formula  symmetry  case  method  remark  result  observed
Pb3ZnSnTe5  R3m  -  DFT-PBEsol  -  volume per atom 30.6 Å³ per atom  -
Cd3Zn2Se4Te  Cm  -  PET-MAD-S 1.6 (machine-learned potential)  -  volume per atom 27.4 Å³ per atom  -
Y3Fe2Zn  P4/mmm  -  DFT-PBEsol  doubtful: it relaxed to a cell whose proportions differ from the given one's by over 8%  speed of sound (shear waves, polycrystal) 2.138 km/s; Debye characteristic temperature from elastic data 263.8 K  -
rhombohedral Sn3Ti2C5  R3m  -  PET-OMAD-S (machine-learned potential)  -  volume per atom 14.6 Å³ per atom  -
trigonal Cd4SSeTe2  P3m1  -  Stillinger-Weber (force field)  -  VRH shear modulus G 25.12 GPa; aggregate Young's modulus Y (VRH) 64.20 GPa; single-crystal elastic constant C11 81.21 GPa; single-crystal elastic constant C12 31.86 GPa; single-crystal elastic constant C13 29.37 GPa; single-crystal elastic constant C33 90.29 GPa  -
Sn5GeSi3C3  Cm  +1% biaxial strain in the (010) plane  r²SCAN+SOC  -  DOS within ~0.4 eV of E_F 0.094 states/eV per atom  -
tetragonal Al2InNi3  P4/mmm  -  SCAN+rVV10  -  volume per atom 12.6 Å³ per atom  -
ZnSe  P3m1  +3% biaxial strain in the (0001) plane, other dimensions held  DFT-HSE06  -  computed smallest direct gap 2.120 eV  unstrained ZnSe (F-43m): band gap 2.67 eV (300 K, direct)
C49 titanium disilicide  -  -  HSE12s+SOC  -  volume per atom 13.9 Å³ per atom  TiSi2 (Fddd): volume 14.14 Å³/atom (diffraction)
monoclinic Li4RbCsCl6  C2/m  -  DFT-r2SCAN  -  cell length a 6.842 angstrom; b lattice parameter 12.41 angstrom; unit-cell parameter c 6.839 angstrom; crystal density 2.666 g cm⁻³; average nearest-neighbor distance 2.562 angstrom; interaxial angle β in the conventional cell 100.3 deg  -
La2CoSn  R3m  -  DFT-r2SCAN  -  formation energy from the elements -0.26 eV atom⁻¹  -
monoclinic GaIn3P2Sb2  C2/m  -  PET-OMat-S (machine-learned potential)  -  VRH shear modulus G 21.52 GPa; aggregate Young's modulus Y (VRH) 56.82 GPa; polycrystalline Poisson's ratio ν (Hill average) 0.320; v_L (polycrystal) 3.600 km/s; speed of sound (shear waves, polycrystal) 1.853 km/s; Debye characteristic temperature from elastic data 214.7 K  -